HSE06 hybrid DFT gives CaInSiH in #156 (using the CaInGeH cell parameters) a calculated E_gap of 0.85 eV.
r2SCAN meta-GGA gives PdSn2 intermetallic in #140 a calculated E_gap of 0.00 eV. Experimentally, PdSn2 (I41/acd) has a band gap of 0 eV (a metal, no gap).
GGA-PBEsol gives Sr2Au2PSb in #38 a calculated E_gap of 0.00 eV.
HSE06 hybrid DFT gives BeSnSb2 (beryllium tin antimonide) in #122 a calculated E_gap of 0.57 eV.
HISS gives In5N3Sb2 in #166 (using the In5N3As2 cell parameters) a calculated E_gap of 0.00 eV.
PBE0+SOC gives Ba3BeN2O in #123 a calculated E_gap of 2.08 eV.
rSCAN predicts that Cr3Rh intermetallic in #221 has a calculated E_gap of 0.00 eV. Experimentally, Cr3Rh (A15, Pm-3n) has a band gap of 0 eV (a metal, no gap).
EV93 predicts that CsAuMgTe2 (cesium gold magnesium telluride) in #67 (biaxial ε_∥ = +3%, (010) plane) has a calculated E_gap of 2.54 eV.
BEEF-vdW gives ordered Sn0.5Ge0.5 in #187 a calculated E_gap of 0.00 eV.
HSE06 hybrid DFT predicts that SrPtSiGe2 in #42 has a calculated E_gap of 0.00 eV.
r2SCAN meta-GGA predicts that Mo2IrSi3 in P4/mmm (+3% biaxial strain in the (110) plane, other dimensions held) has a calculated E_gap of 0.00 eV.
GGA-PBEsol predicts that TaMnFeSn intermetallic in #216 (remark: doubtful: the gap is so narrow that the bands may be crossed or inverted) has a calculated E_gap of 0.14 eV.
GGA-PBEsol gives HgGa4As4Te in #160 a calculated E_gap of 0.00 eV.
r2SCANh predicts that KCdF2Br in P4/mmm has a calculated E_gap of 4.16 eV.
DD-r2SCANH gives titanium orthosilicate (TiSiO4) in #26 a calculated E_gap of 5.13 eV.
HSE06 hybrid DFT predicts that Ca2Pt3Sb (calcium platinum antimonide) in #166 has a calculated E_gap of 0.00 eV.